Benchmark for Cs2LiInCl6 (R-3m)

Lattice constant c. Calculations give 36.29 Å with DFT-r2SCAN and 36.01 Å with DFT-PBEsol. Measurements give 36.24 Å (diffraction).

Lattice constant a. Calculations give 7.246 Å with DFT-PBEsol and 7.336 Å with DFT-r2SCAN. In the lab it is 7.318 Å (diffraction).

Highest zone-center phonon (calculated without LO-TO splitting). Calculations give 317 cm⁻¹ with r2SCAN+rVV10. In the lab it is 321 cm⁻¹ (powder, Raman).